Task: estimate the DFT-PBE result for tetragonal CoNi₂Si₆ (I4/mmm) (-1% biaxial strain in the (110) plane).
Answer: cell length a 3.826 Å, c-axis lattice parameter 15.98 Å, D_calc 4.896 g/cm^3, ⟨dNN⟩ 2.318 Å, d_min(Ni–first shell) 2.322 Å and longest Ni bond length in the first coordination shell 2.356 Å

Q: What does rev-vdW-DF2 give for orthorhombic AlBN₂ (Amm2)?
A: The cell length a is 2.790 Å, the b is 6.147 Å, the c-axis lattice parameter is 4.999 Å, the D_calc is 2.549 g/cm^3, the ⟨dNN⟩ is 1.538 Å and the d_min(N–first shell) is 1.421 Å.

Q: What does DFT-PBEsol give for Zn2GeSiN4 (Pc) (+1.5% biaxial strain in the (010) plane)?
A: The cell length a is 5.186 Å, the b is 5.292 Å, the c-axis lattice parameter is 8.243 Å, the D_calc is 5.421 g/cm^3, the ⟨dNN⟩ is 1.844 Å and the d_min(Zn–first shell) is 2.036 Å.

Q: What does DFT-PBEsol give for tetragonal Y₂Ti₂O₃S₃ (P4̄m2) (at 7.5 GPa)?
A: The cell length a is 3.608 Å, the c-axis lattice parameter is 11.90 Å, the D_calc is 4.477 g/cm^3, the ⟨dNN⟩ is 2.172 Å, the d_min(Ti–first shell) is 1.868 Å and the longest Ti bond length in the first coordination shell is 2.313 Å.

Task: estimate the rev-vdW-DF2 result for Al2B2N3P (Pmm2) (at 2 GPa).
Answer: cell length a 2.997 Å, b 5.946 Å, c-axis lattice parameter 5.343 Å, D_calc 2.591 g/cm^3, ⟨dNN⟩ 1.603 Å and d_min(Al–first shell) 1.718 Å

Q: What does DFT-PBE give for pyrochlore La₂Ti₂O₇?
A: The cell length a is 10.48 Å, the D_calc is 5.600 g/cm^3, the ⟨dNN⟩ is 2.076 Å, the d_min(Ti–first shell) is 2.004 Å and the longest Ti bond length in the first coordination shell is 2.004 Å.
Experiment gives La2Ti2O7 (P21) a density of 5.6 g/cm³.

Q: What does DFT-PBEsol give for tetragonal ordered InAs₀.₅Sb₀.₅ (P4̄m2)?
A: The cell length a is 4.462 Å, the c-axis lattice parameter is 6.305 Å, the D_calc is 5.639 g/cm^3 and the ⟨dNN⟩ is 2.703 Å.

Q: What does DFT-PBEsol give for orthorhombic PtPdSi₂ (Pmn2₁) (+0.8% biaxial strain in the (100) plane)?
A: The cell length a is 3.503 Å, the b is 5.605 Å, the c-axis lattice parameter is 6.055 Å, the D_calc is 9.991 g/cm^3, the ⟨dNN⟩ is 2.435 Å and the d_min(Si–first shell) is 2.427 Å.

Task: estimate the DFT-PBEsol result for orthorhombic NbZrTi₂Si₄ (Pmmm) (+0.8% uniaxial strain along [001]).
Answer: cell length a 3.616 Å, b 4.442 Å, c-axis lattice parameter 7.645 Å, D_calc 5.303 g/cm^3, ⟨dNN⟩ 2.600 Å and d_min(Nb–first shell) 2.684 Å

Q: What does PBE+U give for orthorhombic Eu₂Ir₄AlSi₄ (Cmcm)?
A: The cell length a is 10.91 Å, the b is 6.762 Å and the c-axis lattice parameter is 11.22 Å.

Q: What does DFT-PBE give for hexagonal Ta₂Co₃Si (P6₃/mmc)?
A: The cell length a is 4.846 Å and the c-axis lattice parameter is 7.543 Å.

Task: estimate the DFT-PBEsol result for a nanosheet of Cu₂WS₄.
Answer: cell length a 5.378 Å, ⟨dNN⟩ 2.252 Å, height difference Δz between the highest and lowest atoms 2.587 Å, d_min(Cu–first shell) 2.301 Å and longest Cu bond length in the first coordination shell 2.301 Å

Q: What does DFT-PBE give for monoclinic WAl₄ (Cm) (+1% biaxial strain in the (010) plane)?
A: The cell length a is 5.331 Å, the b is 17.73 Å, the c-axis lattice parameter is 5.295 Å, the D_calc is 5.898 g/cm^3, the ⟨dNN⟩ is 2.636 Å and the d_min(W–first shell) is 2.569 Å.
In the lab, unstrained WAl4 (Cm) shows a density of 6.04 g/cm³ (X-ray).

Task: estimate the DFT-r2SCAN result for hexagonal Ni₂Ge (P6₃/mmc).
Answer: cell length a 3.980 Å, c-axis lattice parameter 5.036 Å, D_calc 9.135 g/cm^3 and ⟨dNN⟩ 2.371 Å
In the lab, it shows a = 3.95, c = 5.04 Å (NiAs type, composition may deviate from nominal).

Q: What does DFT-r2SCAN give for lime (CaO) (at 6 GPa)?
A: The cell length a is 4.736 Å, the D_calc is 3.507 g/cm^3, the ⟨dNN⟩ is 2.368 Å, the d_min(O–first shell) is 2.368 Å, the longest O bond length in the first coordination shell is 2.368 Å and the relative volume change is -4.526 %.
Measurements on CaO (Fm-3m) at ambient pressure find a density of 3.32 g/cm³ (theoretical density). Measurements on CaO (cubic, Fm-3m) at ambient pressure find a = 4.81 Å (powder, 298 K, X-ray diffraction).

Q: What does DFT-PBE give for rhombohedral ordered Mg₀.₅Zn₀.₅O (R3m) (-1.6% biaxial strain in the (0001) plane)?
A: The cell length a is 3.218 Å, the c-axis lattice parameter is 16.08 Å, the D_calc is 4.202 g/cm^3, the ⟨dNN⟩ is 1.978 Å, the d_min(O–first shell) is 1.967 Å and the longest O bond length in the first coordination shell is 1.998 Å.

Task: estimate the DFT-r2SCAN result for orthorhombic AuPb₂Sn₂ (Ccc2).
Answer: cell length a 6.745 Å, b 12.08 Å, c-axis lattice parameter 6.739 Å, D_calc 10.27 g/cm^3 and ⟨dNN⟩ 2.928 Å

Q: What does DFT-PBE give for La2ScAlO6 (R-3) (-0.8% biaxial strain in the (0001) plane)?
A: The cell length a is 5.572 Å, the c-axis lattice parameter is 13.61 Å, the D_calc is 6.066 g/cm^3, the ⟨dNN⟩ is 2.039 Å, the d_min(O–first shell) is 1.927 Å and the longest O bond length in the first coordination shell is 2.082 Å.

Q: What does DFT-PBE give for MoP (P-6m2)?
A: The cell length a is 3.243 Å, the c-axis lattice parameter is 3.194 Å, the D_calc is 7.244 g/cm^3 and the ⟨dNN⟩ is 2.461 Å.
As measured, MoP (P-6m2) has a = 3.23 Å (hP2) and a density of 7.34 g/cm³.

Q: What does DFT-PBE give for cubic Ti₃NbN₄ (Pm3̄m)?
A: The cell length a is 4.299 Å, the D_calc is 6.113 g/cm^3 and the ⟨dNN⟩ is 2.150 Å.

Task: estimate the PBE+U result for orthorhombic GdNiSn (Pnma).
Answer: cell length a 7.259 Å, b 4.505 Å and c-axis lattice parameter 7.701 Å
Experimentally, GdNiSn (Pnma) has a = 7.199, b = 4.464, c = 7.677 Å (X-ray powder diffraction, on the paper's own axes).

Task: estimate the PBE+D3(BJ) result for trigonal ordered SnS₁.₂₅Se₀.₇₅ (P3m1) (-1.5% biaxial strain in the (0001) plane).
Answer: cell length a 3.669 Å, c-axis lattice parameter 23.88 Å, D_calc 5.202 g/cm^3, ⟨dNN⟩ 2.616 Å, d_min(Sn–first shell) 2.580 Å and longest Sn bond length in the first coordination shell 2.683 Å

Task: estimate the DFT-PBEsol result for YCuSe2 (P21/c) (-3% biaxial strain in the (100) plane).
Answer: cell length a 6.672 Å, b 7.008 Å, c-axis lattice parameter 6.768 Å, D_calc 6.548 g/cm^3, ⟨dNN⟩ 2.499 Å and d_min(Se–first shell) 2.393 Å
Experiment gives unstrained YCuSe2 (trigonal, P-3) a density of 5.57 g/cm³ (X-ray).

Q: What does DFT-PBEsol give for cubic VRuSi (F4̄3m)?
A: The cell length a is 5.657 Å, the D_calc is 6.609 g/cm^3 and the ⟨dNN⟩ is 2.449 Å.